Calculations on a neutral native In interstitial in AlInS$_{3}$ [P6$_{3}$/mmc] (supercell size: 30 atoms) with DFT-PBE yield a calculated largest spacing between adjacent energy levels near the Fermi level of 0.394 eV and a calculated E$_{gap}$ (HOMO-LUMO) of 0.000 eV. With B3LYP, we obtain for substitutional Rb on the K site in Cl$_{5}$KSn$_{2}$ [Fmmm] (1 out of 4) a calculated largest spacing between adjacent energy levels near the Fermi level of 4.353 eV and a calculated E$_{gap}$ (HOMO-LUMO) of 4.353 eV. With DFT-PBE, we obtain for substitutional S on the P site (site 2 of 4) in Al$_{3}$AsP$_{2}$ [Cm] (25% S doping) a calculated largest spacing between adjacent energy levels near the Fermi level of 1.350 eV and a calculated E$_{gap}$ (HOMO-LUMO) of 0.000 eV. Calculations on BrI$_{7}$Li$_{8}$ [I4/mmm] (well-separated dopants) with HSE06@PBE yield a calculated largest spacing between adjacent energy levels near the Fermi level of 5.029 eV and a calculated E$_{gap}$ (HOMO-LUMO) of 5.029 eV. Calculations on β-O$_{7}$Si$_{2}$Y$_{2}$ [C2/m] with BLYP yield a calculated largest spacing between adjacent energy levels near the Fermi level of 4.945 eV and a calculated E$_{gap}$ (HOMO-LUMO) of 4.945 eV. Calculations on Ga$_{4}$Se$_{3}$Te [P3m1] with PBE+D3(BJ) yield a calculated largest spacing between adjacent energy levels near the Fermi level of 0.555 eV and a calculated E$_{gap}$ (HOMO-LUMO) of 0.555 eV. Calculations on substitutional Ag on the Mg site in T2-Al$_{2}$C$_{2}$Mg (1 out of 9) with hybrid DFT (HSE06) (remark: doubtful) yield a calculated largest spacing between adjacent energy levels near the Fermi level of 1.880 eV, a total magnetic moment per cell of 0.250 μB and a maximum atom-resolved spin moment of 0.039 μB. With PBE0, we obtain for a neutral S vacancy (site 2 of 3) in S$_{3}$SeZn$_{4}$ [P3m1] (supercell size: 32 atoms) a calculated largest spacing between adjacent energy levels near the Fermi level of 2.667 eV and a calculated E$_{gap}$ (HOMO-LUMO) of 2.667 eV. With hybrid DFT (HSE06), we obtain for Se substituting for S in S [P3221] (1 in 27) a calculated largest spacing between adjacent energy levels near the Fermi level of 3.429 eV and a calculated E$_{gap}$ (HOMO-LUMO) of 3.429 eV. Measurements on undoped S (Fddd) find a band gap of 2.5 eV. With DFT-PBE, we obtain for substitutional Te on the Cl site in ClTl [Fm$\bar{3}$m] (1 out of 16) a calculated largest spacing between adjacent energy levels near the Fermi level of 1.819 eV and a calculated E$_{gap}$ (HOMO-LUMO) of 0.000 eV. Measurements on undoped ClTl (CsCl structure, Pm-3m) find a band gap of 3.25 eV (4.2 K, indirect, X6+ to R6-). Calculations on a neutral O vacancy (site 2 of 5) in CdO$_{5}$Zn$_{4}$ [Cm] (supercell size: 30 atoms) with HSE06@PBE yield a calculated largest spacing between adjacent energy levels near the Fermi level of 1.792 eV and a calculated E$_{gap}$ (HOMO-LUMO) of 1.792 eV. With hybrid DFT (HSE06), we obtain for tetragonal PbTiO3 [P4mm] a calculated largest spacing between adjacent energy levels near the Fermi level of 2.982 eV and a calculated E$_{gap}$ (HOMO-LUMO) of 2.982 eV. With HSE06@PBE, we obtain for GaAl4As5 [I-4] a calculated largest spacing between adjacent energy levels near the Fermi level of 2.078 eV and a calculated E$_{gap}$ (HOMO-LUMO) of 2.078 eV. With HSE06@PBE, we obtain for As substituting for S in CaS [R-3m] (under +1.2% of biaxial strain in the (111) plane, 1 in 16) a calculated largest spacing between adjacent energy levels near the Fermi level of 1.922 eV, a calculated E$_{gap}$ (HOMO-LUMO) of 0.906 eV, a total magnetic moment per cell of 1 μB and a maximum atom-resolved spin moment of 0.247 μB. Measurements on undoped CaS (Fm-3m) find a band gap of 4.5 eV. Calculations on a neutral P vacancy in cubic AlP (supercell size: 54 atoms) with PBE+D3 (remark: doubtful: the moment doesn't fit the electron count, so bands are partly filled on this k-mesh) yield a calculated largest spacing between adjacent energy levels near the Fermi level of 1.131 eV and a calculated E$_{gap}$ (HOMO-LUMO) of 0.000 eV. In the lab, undoped AlP (cubic, F-43m) shows a band gap of 2.42 eV. Calculations on a neutral Al vacancy in AlIn$_{2}$P$_{3}$ [P3m1] (supercell size: 24 atoms) with SCAN yield a calculated largest spacing between adjacent energy levels near the Fermi level of 1.460 eV and a calculated E$_{gap}$ (HOMO-LUMO) of 0.000 eV. With DFT (r2SCAN), we obtain for substitutional Ba on the K site in K$_{2}$MnS$_{2}$ [Ibam] (12.5% Ba doping) a calculated largest spacing between adjacent energy levels near the Fermi level of 1.455 eV and a calculated E$_{gap}$ (HOMO-LUMO) of 0.020 eV. Calculations on a neutral O vacancy (site 4 of 5) in a sheet of Nb$_{2}$O$_{5}$ (supercell size: 28 atoms) with hybrid DFT (HSE06) yield a calculated largest spacing between adjacent energy levels near the Fermi level of 3.602 eV, a calculated E$_{gap}$ (HOMO-LUMO) of 0.377 eV and a maximum atom-resolved spin moment of 0.704 μB. Calculations on substitutional Ga on the Ge site (site 2 of 2) in Ge$_{2}$HfO$_{8}$Zr [I$\bar{4}$] (25% Ga doping) with TPSS yield a calculated largest spacing between adjacent energy levels near the Fermi level of 4.184 eV and a calculated E$_{gap}$ (HOMO-LUMO) of 0.000 eV. Calculations on substitutional In on the Cd site in CdMg$_{2}$O$_{6}$Zn$_{3}$ [P3m1] (1 out of 4) with DFT-PBEsol yield a calculated largest spacing between adjacent energy levels near the Fermi level of 1.011 eV and a calculated E$_{gap}$ (HOMO-LUMO) of 0.000 eV. Calculations on S substituting for Se (3-fold site) in Bi3Te2Se [P3m1] (12.5% S) with hybrid DFT (HSE06) yield a calculated largest spacing between adjacent energy levels near the Fermi level of 0.454 eV and a calculated E$_{gap}$ (HOMO-LUMO) of 0.454 eV. Calculations on Ta2O5 [Cmmm] with WC yield a calculated largest spacing between adjacent energy levels near the Fermi level of 1.982 eV and a calculated E$_{gap}$ (HOMO-LUMO) of 1.982 eV. Experimentally, Ta2O5 (phase not stated) has a band gap of 4.0 eV. Calculations on Ge substituting for B in NaMgBO3 [C2/c] (16.7% Ge) with PBE+D3(BJ) yield a calculated largest spacing between adjacent energy levels near the Fermi level of 2.101 eV and a calculated E$_{gap}$ (HOMO-LUMO) of 0.936 eV. With hybrid DFT (HSE06), we obtain for a neutral Al vacancy in MnAl2O4 spinel [Fd-3m] (28-atom cell) a calculated largest spacing between adjacent energy levels near the Fermi level of 2.641 eV and a calculated E$_{gap}$ (HOMO-LUMO) of 0.000 eV. Calculations on CdMg$_{2}$O$_{3}$ [P$\bar{3}$m1] with DFT-PBE yield a calculated largest spacing between adjacent energy levels near the Fermi level of 1.904 eV and a calculated E$_{gap}$ (HOMO-LUMO) of 1.904 eV. With HSE06@PBE, we obtain for Hf$_{3}$O$_{8}$Zr [P$\bar{4}$2m] a calculated largest spacing between adjacent energy levels near the Fermi level of 6.421 eV and a calculated E$_{gap}$ (HOMO-LUMO) of 6.421 eV. With PBE0, we obtain for AsGa$_{2}$P [P3m1] a calculated largest spacing between adjacent energy levels near the Fermi level of 2.408 eV and a calculated E$_{gap}$ (HOMO-LUMO) of 2.408 eV. In experiments on AsGa2P (alloy, F-43m), the band gap is 2.0 eV (300 K). With PBE0, we obtain for MoSe$_{3}$TeW [P3m1] a calculated largest spacing between adjacent energy levels near the Fermi level of 1.772 eV and a calculated E$_{gap}$ (HOMO-LUMO) of 1.772 eV. With vdW-DF-cx, we obtain for Si substituting for N (next to 3 Ga and 1 Sc) in Ga2ScN3 [P63mc] (1 in 24) (remark: doubtful) a calculated largest spacing between adjacent energy levels near the Fermi level of 0.202 eV. Calculations on Cd$_{5}$HgS$_{6}$ [P3m1] with PBE+D3(BJ) yield a calculated largest spacing between adjacent energy levels near the Fermi level of 0.720 eV and a calculated E$_{gap}$ (HOMO-LUMO) of 0.720 eV. With PBEsol+D3(BJ), we obtain for a neutral Ga antisite on the P site (site 2 of 6) in AlGa$_{5}$P$_{6}$ [P3m1] (supercell size: 36 atoms) a calculated largest spacing between adjacent energy levels near the Fermi level of 0.429 eV and a calculated E$_{gap}$ (HOMO-LUMO) of 0.000 eV. Calculations on InN$_{4}$Sc$_{3}$ [I4/mmm] with PBEsol0 yield a calculated largest spacing between adjacent energy levels near the Fermi level of 2.249 eV and a calculated E$_{gap}$ (HOMO-LUMO) of 2.249 eV.